Computed values

* NaAgRh₂O₄ in P2/m, #10: r2SCAN compression modulus 146 GPa
* NaGeI₃ in R3c, #161: r2SCAN+rVV10 compression modulus 11 GPa
* NaRhIn₂ in Cmcm, #63: r2SCAN compression modulus 56 GPa
* potassium azide in Pa-3, #205: r2SCAN+rVV10 compression modulus 20 GPa [experiment: KN3 (I4/mcm): bulk modulus 18.6 GPa (powder, X-ray equation of state)]